According to PBE, γ-Ge<sub>3</sub>N<sub>4</sub> (Fd-3m, no. 227) has a shear modulus (VRH average) of 155.9 GPa, a Hill Young's modulus E<sub>H</sub> of 370.7 GPa, a stiffness matrix element C11 of 330.8 GPa, a stiffness matrix element C12 of 132.5 GPa and a stiffness matrix element C44 of 211.2 GPa. Experimentally, it has a shear modulus of 188 GPa (laser ultrasonics).